First-principles data

At the HSE06 hybrid DFT level, Na₂YScSe₂S₂ [P2/m] shows a calculated VBM–CBM gap of 2.67 eV.
According to HSE06 hybrid DFT, MgZn2HgTe4 [Pm] has a calculated VBM–CBM gap of 1.44 eV.
According to DFT (PBEsol), pyrite-type GeN₂ (at 5 GPa) has a calculated VBM–CBM gap of 2.55 eV.
According to DD-RSH-CAM, RbKSb₂S₄ [C2] (-0.8% equibiaxial strain in (001)) has a calculated VBM–CBM gap of 3.01 eV.
At the DFT (PBEsol) level, the strontium palladium silver nitride Sr₂PdAgN [P4/mmm] shows a calculated VBM–CBM gap of 0.00 eV.
According to r2SCAN+rVV10, the scandium cadmium aluminum oxide ScCdAlO₄ [R3m] has a calculated VBM–CBM gap of 2.59 eV.
According to DFT-LDA, Na₃PoF [Pm3̄m] has a calculated VBM–CBM gap of 1.34 eV.
According to optB88-vdW, LaCuGa₃ intermetallic [Fmm2] has a calculated VBM–CBM gap of 0.00 eV. In experiments on LaCuGa3 (I4mm), the band gap is 0 eV (a metal, no gap).
At the r2SCAN meta-GGA level, the cadmium gallium bismuth oxide Cd₂GaBiO₆ [R3] (at the lattice parameters of Cd₂AlBiO₆) shows a calculated VBM–CBM gap of 0.77 eV.
At the r2SCAN meta-GGA level, Pb₃MgS₃Se [R3m] shows a calculated VBM–CBM gap of 0.57 eV.
At the HSE06 hybrid DFT level, alpha-AgAlO₂ shows a calculated VBM–CBM gap of 2.87 eV. In experiments on it, the band gap is 3.2 eV (3-layer polytype, powder, diffuse reflectance).
According to DFT-LDA, RhHf [Pm-3m] has a calculated VBM–CBM gap of 0.00 eV. Experiment gives RhHf (phase not stated) a band gap of 0 eV (a metal, no gap).
According to HSEsol+SOC, the lead germanide Pb₃Ge₅ [Amm2] has a calculated VBM–CBM gap of 0.00 eV.
According to HISS, Hf₅W intermetallic [P4/mmm] has a calculated VBM–CBM gap of 0.00 eV.
At the DFT (PBEsol) level, NbIrSn intermetallic [F4̄3m] (+0.8% equibiaxial strain in (001)) shows a calculated VBM–CBM gap of 0.56 eV.
At the GW (G0W0@PBEsol) level, CsRbLi2Hg2Te4 [Cmm2] shows a calculated VBM–CBM gap of 2.68 eV.
At the HSE06 hybrid DFT level, the strontium aluminum sulfide SrAl₄S₇ [C2/c] shows a calculated VBM–CBM gap of 3.86 eV.
At the PBEsol+U level, the strontium niobium oxide SrNbO₂ [R3̄m] shows a calculated VBM–CBM gap of 0.00 eV.
At the DFT (PBEsol) level, Ga₃PAs₂ [I4/mmm] (at the lattice parameters of In₃PAs₂) shows a calculated VBM–CBM gap of 0.00 eV.
According to revPBE0, cooperite (PtS) (applied [110]–[001] shear of +1.5%) has a calculated VBM–CBM gap of 2.39 eV. In experiments on unstrained PtS (P42/mmc), the optical gap is 1.4 eV (at an unstated temperature, by diffuse reflectance).
At the HSE06 hybrid DFT level, MnP-type PtSi (applied [010]–[100] shear of +4.5%) shows a calculated VBM–CBM gap of 0.00 eV. Experimentally, unstrained PtSi (B31, Pnma) has a band gap of 0 eV (a metal, no gap).
According to MS2, Ga2AlN3 [I-4m2] (-2.25% biaxial strain in the (110) plane, other dimensions held) has a calculated VBM–CBM gap of 2.70 eV. In the lab, Ga2AlN3 (alloy, P63mc) shows a band gap of 4.09 eV (film, photoluminescence peak).
At the MS0 level, Cs₂ThCl₄IBr [Cm] shows a calculated VBM–CBM gap of 4.38 eV.
At the MS1 level, Ti₃Nb₃C₄Si₂ [P3m1] shows a calculated VBM–CBM gap of 0.00 eV.